Measurements on SZn (F-43m) find a volume of 19.09 Å³/atom (diffraction). zincblende SZn was studied in PBE+D3(BJ), where its atomic volume equals 19 Å^3/atom.

In the lab, unstrained NaN3 (F5_1, trigonal, R-3m) shows a = 3.646, c = 15.214 Å. In the lab, unstrained NaN3 (hexagonal, R-3m) shows a density of 1.853 g/cm³. NaN3 (space group R-3m) (+3% uniaxial strain along [11-20]) was studied in DFT (PBEsol) (remark: doubtful: the cells may differ in a second way, such as a distortion that only some of them made, so their differences needn't come from the stated change), where its lattice constant c equals 15.15 Å, its mass per unit volume equals 1.863 g/cm3, its mean NN distance equals 1.502 Å, its minimum first-shell distance around Na equals 2.462 Å, its longest Na bond length in the first coordination shell equals 2.531 Å and its mean transverse normal strain equals -1.602 %.

I₃La (space group P6₃/m) was studied in DFT (PBEsol) (remark: without LO-TO splitting), where its maximum zone-center phonon frequency (no LO-TO splitting) equals 122 1/cm.

When Zn (hcp, P63/mmc) at ambient pressure is measured, the bulk modulus is 63 GPa (300 K, synchrotron XRD in diamond-anvil cell). Within DFT (PBEsol), hcp Zn (space group P6₃/mmc) (at 12 GPa) is found to have a bulk modulus K of 138 GPa.

Within DFT (LDA), Ba3SrN2Br2 (space group Pm) (remark: doubtful) is found to have a conduction-band effective mass of 0.59 m_e.

Al₄As₃P (space group P-43m) was studied in DFT (PBEsol) (remark: doubtful), where its static relative permittivity equals 11.

Li2CuSb (space group F-43m) (-1% uniaxial strain along [111]) was studied in PET-OMat-S (machine-learned potential), where its orientation-averaged phonon thermal conductivity at room temperature equals 2.792 W/(m·K), its phonon thermal conductivity κph in the plane normal to c at room temperature equals 2.697 W/(m·K), its lattice thermal conductivity κL along c at room temperature equals 2.982 W/(m·K) and its direction-averaged lattice contribution to the thermal conductivity at room temperature with every element isotopically pure equals 2.810 W/(m·K).

Ta2RhCu (space group I4/mmm) was studied in DFT (PBEsol), where its single-crystal elastic constant C13 equals 176.8 GPa, its single-crystal elastic constant C33 equals 343.1 GPa, its single-crystal elastic constant C44 equals 116.4 GPa, its unscreened plasma energy averaged over polarisation directions equals 6.101 eV, its bare in-plane plasma frequency ωp,ab equals 6.114 eV and its bare c-axis plasma frequency ωp,c equals 6.075 eV.

NaO₂Tl (space group R-3m) was studied in WC, where its hole eff. mass (directional harmonic avg.) equals 1.114 m_e.

Experiment gives MgO (Fm-3m) a band gap of 7.83 eV (rock salt). Within HSE06@PBE, MgO is found to have a computed minimum direct energy gap of 6.517 eV.

beta-Sn (space group I4₁/amd) (+1.6% biaxial strain in the (001) plane) was studied in DFT (r2SCAN) (remark: doubtful), where its energy difference ΔE with respect to the unstrained lattice equals 3.388 meV per atom.

Si₃Sn (space group P3m1) (-1.6% biaxial strain in the (0001) plane) was studied in DFT (r2SCAN), where its energy difference ΔE with respect to the unstrained lattice equals 7.167 meV per atom and its mean in-plane stress σ∥ (positive = tensile) equals -3.123 GPa.

Within DFT (LDA), InN₂Sc (space group P3m1) is found to have a computed minimum direct energy gap of 1.198 eV.

Mo2AsP (space group P-6m2) was studied in DFT (PBE), where its formation energy equals -0.5 eV atom⁻¹.

half-Heusler CoSnTa was studied in HSEsol, where its computed minimum direct energy gap equals 1.954 eV.

As measured, YZn (Pm-3m) has a volume of 22.90 Å³/atom (diffraction). B2 YZn (space group Pm-3m) was studied in DFT (PBEsol), where its atomic volume equals 22 Å^3/atom.